PBE run on WMo3Te8 (space group Imm2), +1% uniaxial strain along [100], other dimensions held (remark: doubtful: the k-points may have missed a band edge, or a crossing of bands) finished: electron effective mass = 0.51 m_0
PBE run on SrAg2As2 (space group I4/mmm), on the lattice of SrNi2As2 finished: N(E) within ~0.2 eV of EF = 0.370 states/eV per atom
r2SCAN run on cubic ScTaFe2 (space group Fm-3m, No. 225), keeping the TiTaFe2 lattice finished: avg. Fermi velocity vF = 3.240 10⁵ m/s, isotropic shear modulus μ (Hill approximation) = 111.8 GPa, E_VRH = 286.8 GPa, elastic tensor component C11 = 424.8 GPa, elastic tensor component C12 = 117.0 GPa, elastic tensor component C44 = 90.08 GPa
PBE run on cubic perovskite LaFeO3, P = 6 GPa finished: volume per atom = 11 A^3/atom; vs experiment: LaFeO3 (Pnma) at ambient pressure: volume = 12.10 Å³/atom (50 K, diffraction)
PBE run on defect chalcopyrite CdIn2Te4 (space group I-4, No. 82) finished: ρ = 5.431 g/cm3, average distance from each atom to its closest neighbor = 2.852 Å, lattice parameter along the a axis = 6.407 Å, unit cell dimension c = 12.70 Å, average In-site bond length (4 nearest neighbors) = 2.851 Å; vs experiment: density = 5.8 g/cm³, a = 6.205, c = 12.4 Å (thiogallate)
PBEsol run on rhombohedral ZrAgTeSe (space group R3m, No. 160), P = 2 GPa finished: volume per atom = 22 A^3/atom
PBEsol run on rhombohedral In4GaN2As3 (space group R3m, No. 160) finished: N(E) within ~0.2 eV of EF = 0.123 states/eV per atom
r2SCAN run on Nb2W3C2N3 (space group P-6m2), +2% biaxial strain in the (0001) plane finished: lattice parameter along the a axis = 2.991 Å, unit cell dimension c = 14.20 Å, ρ = 12.13 g/cm3, average distance from each atom to its closest neighbor = 2.202 Å, shortest N–neighbor distance in the first coordination shell = 2.197 Å, longest N–X distance (X = first-shell neighbor) = 2.261 Å
PET-OMat-S (machine-learned potential) run on VMoAs2 (space group P3m1) finished: wavenumber of the lowest-lying optical phonon at the Brillouin zone centre (negative if imaginary) = 101.0 cm^-1
PBEsol run on trigonal NiCu5 (space group P-3m1, No. 164) finished: lattice parameter along the a axis = 2.507 Å, unit cell dimension c = 12.28 Å, ρ = 9.348 g/cm3, average distance from each atom to its closest neighbor = 2.493 Å
HSE06 run on orthorhombic CrNbO4 (space group Cmmm, No. 65), keeping the VNbO4 lattice finished: largest atomic spin magnetic moment = 2.465 Bohr magnetons
PBEsol run on tetragonal Fe12Pt3Pd (space group I4/mmm, No. 139), +1% uniaxial strain parallel to [001] finished: N(E) within ~0.4 eV of EF = 1.173 states/eV per atom, electron spin polarization in an energy window around EF = -32.72 %, largest atomic spin magnetic moment = 2.645 Bohr magnetons, strain energy per atom = 0.247 meV/atom, uniaxial stress (+ tensile, − compressive) = 0.561 GPa
AM05+SOC run on cubic HfO2 (space group Fm-3m) finished: computed Eg = 3.8 eV; vs experiment: HfO2 (monoclinic, P21/c): band gap = 5.8 eV
LDA run on orthorhombic GaAl2N3 (space group Immm, No. 71) (remark: without LO-TO splitting) finished: highest Γ-point phonon frequency = 662 cm^-1
PBEsol run on tetragonal TbTe2 (space group P4/nmm, No. 129), under biaxial strain of +0.75% in the (001) plane finished: N(E) within ~0.2 eV of EF = 2.699 states/eV per atom, electron spin polarization in an energy window around EF = -93.75 %, largest atomic spin magnetic moment = 5.659 Bohr magnetons, mean in-plane stress (negative in compression) = 0.991 GPa
LDA run on orthorhombic MnCoPd2 (space group Pmmm, No. 47) finished: magnetic moment per atom = 0.0 μB/atom